1. LiSr2NSe in P4/mmm: r2SCAN calculated density 4.199 g cm⁻³, average nearest-neighbor distance 2.504 Å, cell length a 5.185 Å, lattice constant c 4.047 Å, mean Se-site bond distance (CN = 12) 3.415 Å
2. SrHfF6 in Fm-3m, started as R-3: PBEsol V/N 21.4 Å³ per atom; vs measured: SrHfF6 (P21/c): volume 15.94 Å³/atom (293 K, diffraction)
3. HfZr2TiN4 in P-6m2: vdW-DF3-opt2 density of electronic states g(E) within roughly 0.2 eV on either side of the Fermi level 0.296 states/eV per atom
4. NaGaAs in C2/m, at 1.5 GPa: PBEsol lowest optical-branch frequency at the BZ center (negative for an imaginary mode) 78.43 cm-1
5. Al5CoTi in P4/mmm, no. 123: r2SCAN cell length a 4.029 Å, lattice constant c 6.496 Å, calculated density 3.806 g cm⁻³, average nearest-neighbor distance 2.513 Å
6. GaIrLaN in P4/nmm, no. 129, using the LaPtGaN cell parameters: HSE06 computed band-gap energy 0.00 eV
7. Nb3Sr2KO10 in P4/mmm, no. 123: r2SCAN lowest optical-branch frequency at the BZ center (negative for an imaginary mode) -43.09 cm-1, mean electronic dielectric constant ε∞ 4.145, direction-averaged n(0) 2.036, double refraction (ne − no) -0.182
8. W2BaO6 in C2/m, no. 12: PBEsol Debye temperature derived from elastic moduli 322.7 K
9. Au2GeSSe2 in Cmc21, no. 36: r2SCAN (remark: doubtful) harmonic mean of the directional hole effective masses 0.775 m₀
10. Ga2In2S3Te in P3m1, no. 156: r2SCAN+D3(BJ) enthalpy of formation -0.65 eV atom⁻¹
11. ZnHgCd2Se2S2 in Pmm2, no. 25: OFR2 harmonic mean of the directional hole effective masses 0.196 m₀, mixing energy relative to Cd2HgZnSe4 and Cd2HgZnS4 in the Pmm2 structure 7.695 meV/atom
12. Be2K2PAs in P-6m2, no. 187: PBEsol (remark: doubtful) mean electronic dielectric constant ε∞ 6.747, direction-averaged n(0) 2.597